Na2AuSb (Cmcm): calculated and measured properties

Volume
- calculated, DFT-PBE: 26.42 Å³/atom
- calculated, HSEsol: 25.36 Å³/atom
- calculated, DFT-HSE06: 26.1 Å³/atom
- calculated, DFT-r2SCAN: 25.69 Å³/atom
- calculated, optB88-vdW: 25.8 Å³/atom
- calculated, r2SCAN+rVV10: 25.11 Å³/atom
- calculated, r2SCANh: 25.67 Å³/atom
- calculated, PET-OMat-S (machine-learned potential): 26.45 Å³/atom
- expt.: 25.62 Å³/atom (diffraction)